First-principles data

L12 scandium trialuminide in Pm-3m, #221; r²SCAN+rVV10; E<sub>f</sub>: -0.48 eV per atom; vs experiment: formation enthalpy = -174 kJ/mol, or -0.451 eV/atom (L12 ordered cubic, 300 K)
Na3AlF6 in P21/c; LDA; static k value: 6.2; vs experiment: static permittivity = 6 (bulk value)
rock-salt praseodymium arsenide; revPBE; E<sub>f</sub>: -1.47 eV per atom; vs experiment: formation enthalpy = -73.4 kcal/mol (NaCl structure)
AlB2-type ScB2 in P6/mmm; HSEsol; volume per atom: 9.8 Å³/atom; vs experiment: volume = 10.08 Å³/atom (diffraction)
Fe2 Ga1 Mn1 in Fm-3m, #225; vdW-DF3-opt2; a-axis length: 5.643 angstrom
MnI<sub>2</sub> (manganese(II) iodide) in P-3m1, #164; revPBE+D3 (remark: D3 may have made this false; in its own antiferromagnetic order); net spin moment: 0.00 Bohr magnetons per atom
BaV2O5(SeO3) in Pnma, on the r2SCAN structure; DD-RSH-CAM with spin-orbit coupling; calculated bandgap: 4.65 eV; vs experiment: band gap = 2.13 eV (powder, UV-vis diffuse reflectance)
CeNiC2 in Amm2; r²SCAN+D3 (remark: in its own antiferromagnetic order); net spin moment: 0.00 Bohr magnetons per atom
InAs (indium arsenide); r2SCAN; E<sub>f</sub>: -0.39 eV per atom; vs experiment: formation enthalpy = -57.7 kJ/mol (ZnS type, 298 K)
cubic perovskite potassium niobate; vdW-DF2; a-axis length: 4.077 angstrom; vs experiment: a = 4.02 Å (perovskite, cubic perovskite cell)
Cl2 Nb1 S2 in C2/m, #12; revTPSS (remark: it relaxed far from the starting structure); volume per atom: 28.8 Å³/atom; vs experiment: volume = 21.90 Å³/atom (diffraction)
bytízite (Cu<sub>3</sub>SbSe<sub>3</sub>), r2SCAN-optimized structure; HSE06; calculated bandgap: 1.32 eV; vs experiment: optical gap = 0.95 eV (roughly, from a Tauc plot for an indirect gap, at room temperature, by optical absorption, on a powder)
Ru2Si3 in Pbcn; r²SCAN0; E<sub>f</sub>: -0.88 eV per atom
MgCr2O4 in Cmcm; vdW-DF3-opt2; effective isotropic shear modulus μ: 101 GPa; polycrystalline elastic modulus E: 258 GPa; isotropic Poisson ratio ν: 0.279; C<sub>11</sub>: 349 GPa; C<sub>12</sub>: 118 GPa; C<sub>13</sub>: 74.5 GPa
C15 ZrMo<sub>2</sub>; r²SCAN+D3; C<sub>33</sub>: 273 GPa; C<sub>44</sub>: 68.5 GPa; C<sub>66</sub>: 68.5 GPa
Sr(N3)2 in Fddd; r²SCAN+D3; E<sub>f</sub>: -0.27 eV per atom; vs experiment: formation enthalpy = 8.8 kJ/mol, or 0.013 eV/atom (298 K)